* BeZnSi2Sb3P (space group P1): DFT (r2SCAN) V/N 23.7 Å³/atom
* rutile SnO2 (space group P42/mnm), +1.5% biaxial strain in the (100) plane: DFT (r2SCAN) (remark: without LO-TO splitting) ω_max(Γ) 752 cm^-1 [experiment: unstrained SnO2 (P42/mnm): highest zone-centre phonon 781 cm⁻¹ (Raman)]
* BaInAlGe₂ (space group P3m1): PET-OMAD-S (machine-learned potential) formation energy from the elements -0.34 eV per atom
* MoFe₂AlN (space group P4/mmm): hybrid DFT (HSE06) (remark: doubtful) calculated band-gap energy 0.00 eV
* YNi₃Cu₂ (space group P6/mmm): DFT (r2SCAN) lowest optical phonon frequency at Γ (imaginary shown as negative) 62.66 cm^-1
* Y₄Ga₂Al (space group R-3m), on the lattice of Ca4Ga2Al: BEEF-vdW density of states within about 0.2 eV of the Fermi energy 0.984 states/eV per atom
* AlSiP (space group P3m1): DFT-LDA V/N 20.0 Å³/atom
* TiMn₂Ga (space group Fm-3m), -2.4% biaxial strain in the (001) plane: r²SCAN+rVV10 (remark: doubtful) V/N 13.7 Å³/atom
* BaPb₂SrO₄ (space group P4/mmm): GW (G₀W₀@HSE06) calculated band-gap energy 0.71 eV
* MgCdSn₂O₆ (space group R3): DFT (PBEsol) hole conductivity effective mass (directional harmonic mean) 1.891 mₑ, VRH shear modulus G 77.49 GPa, isotropic Young's modulus in the Voigt–Reuss–Hill (VRH) scheme 201.3 GPa, second-order elastic constant C11 290.7 GPa, second-order elastic constant C12 131.2 GPa
* A15 Nb3Sn (space group Pm-3n), -1% uniaxial strain along [111]: MACE-MPA-0 (machine-learned potential) V/N 18.9 Å³/atom [experiment: unstrained Nb3Sn (Pm-3n): volume 18.64 Å³/atom (diffraction)]
* BaTaRuAs₂ (space group I-4m2): DFT (r2SCAN) ρλ figure of merit for c-axis transport 95.27 10⁻¹⁶ Ω m²
* PtAl₄ (space group R-3m): PET-OMat-S (machine-learned potential) V/N 16.1 Å³/atom
* ZrSn₂S₅Se (space group P3m1), +0.8% biaxial strain in the (0001) plane: sX-LDA calculated minimum direct energy gap 1.717 eV, energy difference ΔE with respect to the unstrained lattice 1.382 meV per atom, average in-plane stress (tensile positive) 1.283 GPa
* Rb₂SiH₆ (space group Fm-3m): PET-OMAD-S (machine-learned potential) polycrystalline longitudinal sound velocity 3.373 km/s, isotropic aggregate V_S 1.925 km/s, Debye characteristic temperature from elastic data 262.8 K
* dehydroxylated pyrophyllite (Al₂Si₄O₁₁), +1.5% uniaxial strain along [010]: HSE06+D3(BJ) lowest optical phonon frequency at Γ (imaginary shown as negative) 93.20 cm^-1